- PbAg2Te2S (Cmc2_1): r2SCAN+rVV10 volume 30.8 Å³/atom
- ordered Mg0.25Cd0.75S (Pmn2_1): HSE06 hybrid DFT volume 24.7 Å³/atom
- IrZr3N (Cmcm): r2SCAN meta-GGA volume 16.9 Å³/atom
- Mg7Al22O40 (Cm): r2SCAN meta-GGA volume 9.4 Å³/atom
- InBi2S4 (R-3m): r2SCAN+rVV10 volume 25.0 Å³/atom
- Ti3Ge (P6_3/mmc): DFT (PBEsol) volume 15.5 Å³/atom
- GaLiRb2F6 (R-3m): r2SCAN meta-GGA volume 14.0 Å³/atom; vs measured: volume 14.17 Å³/atom (diffraction)
- SmCoGa2 (Cmmm): r2SCAN meta-GGA volume 18.6 Å³/atom
- Ni4ErP2 (P4_2/mnm): r2SCAN meta-GGA volume 12.5 Å³/atom
- zabuyelite (lithium carbonate): HSE06 hybrid DFT volume 9.8 Å³/atom; vs measured: volume 9.74 Å³/atom (diffraction)
- Ga3Ru4V (R-3m): r2SCAN meta-GGA volume 13.4 Å³/atom
- Ag2Mg (Cmcm): r2SCAN meta-GGA volume 17.6 Å³/atom
- Ge2Te3 (C2): vdW-DF-cx volume 32.4 Å³/atom
- Nb3N2 (R-3c): rev-vdW-DF2 volume 12.4 Å³/atom
- Co23Zr6 (Fm-3m): r2SCAN meta-GGA volume 13.1 Å³/atom; vs measured: volume 13.17 Å³/atom (diffraction)
- AcPd2Tl (Pmma): r2SCAN meta-GGA volume 23.9 Å³/atom
- SrGa12O19 (P63mc): r2SCAN meta-GGA volume 10.4 Å³/atom
- Rh2Ge (Pnma): r2SCAN meta-GGA volume 13.9 Å³/atom; vs measured: volume 13.73 Å³/atom (diffraction)
- germanium diselenide (GeSe2) (C2/c): r2SCAN+rVV10 volume 29.0 Å³/atom
- Ca3SbN (Pm-3m): HSE06 hybrid DFT volume 22.8 Å³/atom; vs measured: volume 22.87 Å³/atom (diffraction)
- NaTe2IO8 (C2/c): r2SCAN meta-GGA volume 13.5 Å³/atom
- Sc3Zr2In3 (Immm): r2SCAN meta-GGA volume 22.6 Å³/atom
- CrLiBr4 (P2/m): r2SCAN+rVV10 volume 24.4 Å³/atom
- AlLa3O6 (Cmc2_1): HSE06 hybrid DFT volume 15.5 Å³/atom